PBE+D3 run on rhombohedral Sb [R-3m], biaxial ε∥ = -1.2%, (0001) plane (remark: without LO-TO splitting) finished: maximum zone-center phonon frequency (no LO-TO splitting) = 147 cm^-1; vs measured: unstrained Sb (R-3m): highest zone-centre phonon 150.8 cm⁻¹ (single crystal, 290 K, femtosecond pump-probe reflectivity)
DFT (LDA) run on TaHfC2 [P-6m2] (remark: doubtful: it includes the strain energy of another functional's geometry) finished: heat of formation = -0.57 eV atom⁻¹
PET-MAD-S 1.6 (machine-learned potential) run on SrCaPCl [P4/mmm] finished: Hill shear modulus = 32.87 GPa, VRH Young's modulus = 78.83 GPa
PBE+D3 run on BaCu2S2 [I4/mmm], under uniaxial strain of +1% in the [100] direction finished: volume = 19.1 Å3/atom; vs measured: unstrained BaCu2S2 (Pnma): volume 19.67 Å³/atom (diffraction)
LDA+U run on TiSiO4 [Cmmm] finished: softest optical mode frequency at q = 0 (negative if unstable) = 136.6 cm^-1
DFT-PBE run on BaSnO3 [Imma], Imma input geometry (remark: doubtful: it includes the strain energy of another functional's geometry) finished: heat of formation = -2.19 eV atom⁻¹
r²SCAN+rVV10 run on LaBi2FeO6 [R3] (remark: doubtful) finished: electron effective mass = 3.92 m₀
DFT-PBE run on zincblende InP, biaxial ε∥ = -0.5%, (001) plane (remark: without LO-TO splitting) finished: maximum zone-center phonon frequency (no LO-TO splitting) = 286 cm^-1; vs measured: unstrained InP (zinc blende (B3), F-43m): highest zone-centre phonon 306.9 cm⁻¹ (confocal micro-Raman)
rev-vdW-DF2 run on alpha-SnSe [Pnma], +1.5% uniaxial strain along [010] finished: a-axis lattice constant = 11.73 Å, cell length b = 4.269 Å, unit-cell parameter c = 4.388 Å, density ρ = 5.974 g/cm³, mean nearest-neighbour distance = 2.769 Å, shortest center-to-vertex distance in the Se coordination polyhedron = 2.769 Å; vs measured: SnSe (orthorhombic Pnma layered): a = 11.518, b = 4.162, c = 4.444 Å (295 K, Pnma setting, X-ray diffraction, on the paper's own axes); unstrained SnSe (Pnma): density 6.18 g/cm³ (theoretical (fully dense) density)
DFT (LDA) run on CdCuO2 [P-4m2] finished: heat of formation = -0.98 eV atom⁻¹
DFT-r2SCAN run on Ni3Sn2Bi2 [C2/m], biaxial ε∥ = +4.5%, (001) plane (remark: doubtful: the cell's symmetry or starting geometry may have kept it from a lower structure) finished: volume = 20.2 Å3/atom
PET-MAD-S 1.6 (machine-learned potential) run on MgSiN2 [P3m1] (remark: without LO-TO splitting) finished: maximum zone-center phonon frequency (no LO-TO splitting) = 1070 cm^-1; vs measured: MgSiN2 (wurtzite-derived orthorhombic, Pna21): highest zone-centre phonon 1026 cm⁻¹ (powder, Raman)
vdW-DF-C09 run on Ga5P2As3 [I-4m2], -1% uniaxial strain along [100] finished: electron effective mass = 0.04 m₀
PET-MAD-S 1.6 (machine-learned potential) run on Cs2CdPbBr6 [Fm-3m] finished: volume = 37.7 Å3/atom
DFT-PBE run on Sb2FeGaO6 [R3] finished: max. atomic spin moment ms = 3.939 μ_B
PET-OMAD-S (machine-learned potential) run on GaIn3N4 [Pm] finished: volume = 14.4 Å3/atom
RPBE run on monoclinic AlNbO4 [C2/m], under uniaxial strain of -0.5% in the [100] direction finished: theoretical minimum vertical band gap = 3.897 eV
DFT-PBE run on ordered YIn0.5Ga0.5O3 [P-6m2] finished: harmonic average of the effective mass of holes over crystal directions = 1.226 m₀
DFT-PBEsol run on ordered La4N2S1.5Se1.5 [Pm], biaxial ε∥ = -1.5%, (001) plane finished: electron effective mass = 0.88 m₀
DFT-PBE run on Ge3Si2 [R3m] finished: a-axis lattice constant = 3.982 Å, unit-cell parameter c = 48.75 Å, density ρ = 4.078 g/cm³, mean nearest-neighbour distance = 2.422 Å
CHGNet 0.3.0 (machine-learned potential) run on ScTiBiAlO6 [R3], biaxial ε∥ = +1.6%, (0001) plane finished: volume = 11.9 Å3/atom
PBE+U run on NaCoCrF6 [P4_2nm] finished: volume = 12.6 Å3/atom
PET-OMAD-S (machine-learned potential) run on ordered W0.5Mo0.5N [P3m1], P3m1 ordering, 6% unlike pairs finished: heat of formation = -0.50 eV atom⁻¹
rSCAN run on Co5Pt3Pd2 [P2/m], FM ordering finished: D(E) averaged from about 0.4 eV below to about 0.4 eV above EF = 0.880 states/eV per atom, spin polarization near EF = -65.76 %, max. atomic spin moment ms = 2.113 μ_B
DFT-r2SCAN run on ordered TiSi0.75Ge0.25 [P2/m], +2% (100) biaxial strain, out-of-plane dimension fixed finished: mean nearest-neighbour distance = 2.665 Å, shortest center-to-vertex distance in the Si coordination polyhedron = 2.641 Å, distance from silicon to the furthest atom in its first coordination sphere = 3.031 Å
DFT-HSE06 run on CrGaS2Cl2, sheet, on the lattice of CrGaS2Br2 finished: magnetization M = 0.50 μ_B/atom
DFT-r2SCAN run on AuAg2Pd2 [Aea2] (remark: doubtful: it includes the strain energy of another functional's geometry) finished: heat of formation = 0.07 eV atom⁻¹
DFT-r2SCAN run on Y6TaNbO14 [C2/m], +0.75% biaxial strain in the (010) plane finished: theoretical band gap Eg = 3.37 eV
PET-OMat-S (machine-learned potential) run on Pt2NCl [P4_2], biaxial ε∥ = +1%, (001) plane finished: volume = 21.6 Å3/atom
DFT-r2SCAN run on YSc2In3N6 [Cm] (remark: doubtful: it includes the strain energy of another functional's geometry) finished: heat of formation = -0.98 eV atom⁻¹
PET-OMat-S (machine-learned potential) run on ordered Hf0.5Zr0.5BiBr, freestanding sheet, biaxially strained in plane by +1.5% finished: energy difference ΔE with respect to the unstrained lattice = 2.413 meV per atom, average in-plane stress σ2D (+ tensile, − compressive) = 0.620 N/m
DFT-PBE run on ScRe5Sn2C2 [I4/mmm], lattice fixed to that of ScMn5Sn2C2 (remark: doubtful) finished: D(E) averaged from about 0.2 eV below to about 0.2 eV above EF = 0.750 states/eV per atom